HSEsol run on ThSi (Pnma) finished: lattice constant a = 7.872 Å, lattice constant b = 4.114 Å, lattice constant c = 5.874 Å; vs experiment: a = 7.88, b = 4.15, c = 5.89 Å (diffraction, on the paper's own axes)
r2SCAN run on manganese thiophosphate (#12) finished: lattice constant a = 6.066 Å, lattice constant b = 10.514 Å, lattice constant c = 7.032 Å; vs experiment: a = 6.08 Å (on the paper's own axes)
r2SCAN-L run on dithallium tritelluride (#9) finished: lattice constant a = 12.168 Å, lattice constant b = 6.864 Å, lattice constant c = 10.495 Å, cell angle β = 122.31 degrees
HSE06+D3 run on SrCu2O2 (I41/amd) finished: lattice constant a = 5.348 Å, lattice constant c = 9.794 Å; vs experiment: a = 5.48 Å (single crystal, X-ray diffraction)
SCAN run on hexaboron monoxide (#166) finished: lattice constant a = 5.361 Å, lattice constant c = 12.256 Å; vs experiment: a = 5.37, c = 12.31 Å (rhombohedral, hexagonal axes)
PBE run on lutecium (#194) finished: lattice constant a = 3.507 Å, lattice constant c = 5.461 Å; vs experiment: a = 3.503, c = 5.551 Å (α, hcp)
AM05 run on disodium trititanate (#11) finished: lattice constant a = 8.590 Å, lattice constant b = 3.788 Å, lattice constant c = 9.131 Å, cell angle β = 101.69 degrees
vdW-DF-cx run on c-trihafnium tetranitride finished: lattice constant a = 6.662 Å; vs experiment: a = 6.702 Å (powder)
r2SCAN0 run on caesium thiocyanate (#62) finished: lattice constant a = 8.046 Å, lattice constant b = 6.307 Å, lattice constant c = 8.380 Å; vs experiment: a = 7.978, b = 6.332, c = 8.332 Å (diffraction, on the paper's own axes)
revPBE run on HfGeO4 (I41/a) finished: lattice constant a = 4.922 Å, lattice constant c = 10.725 Å; vs experiment: a = 4.862 Å (scheelite, X-ray diffraction)
PBE run on tetragonal thallium monoselenide finished: lattice constant a = 8.254 Å, lattice constant c = 7.152 Å; vs experiment: a = 8.03, c = 7.01 Å (tetragonal)
r2SCAN+rVV10 run on As2O5 (P212121) finished: lattice constant a = 4.637 Å, lattice constant b = 8.389 Å, lattice constant c = 8.688 Å; vs experiment: a = 4.626, b = 8.45, c = 8.646 Å (diffraction, on the paper's own axes)
r2SCAN run on α-Ta2C (P-3m1) finished: lattice constant a = 3.111 Å, lattice constant c = 4.944 Å; vs experiment: a = 3.097, c = 4.94 Å
rVV10 run on szomolnokite (FeSO4·H2O) (C2/c) finished: lattice constant a = 7.044 Å, lattice constant b = 7.645 Å, lattice constant c = 7.633 Å, cell angle β = 116.34 degrees; vs experiment: a = 7.086, b = 7.554, c = 7.78 Å (monoclinic kieserite type (alpha), single crystal, 293 K, C2/c setting, single-crystal XRD, on the paper's own axes)
rVV10 run on vanadium trichloride (#148) finished: lattice constant a = 5.998 Å, lattice constant c = 17.149 Å; vs experiment: a = 6.01, c = 17.34 Å (single crystal)
PBEsol run on orthorhombic holmium orthocobaltite finished: lattice constant a = 5.431 Å, lattice constant b = 7.272 Å, lattice constant c = 5.037 Å; vs experiment: a = 5.416, b = 7.375, c = 5.144 Å (diffraction, on the paper's own axes)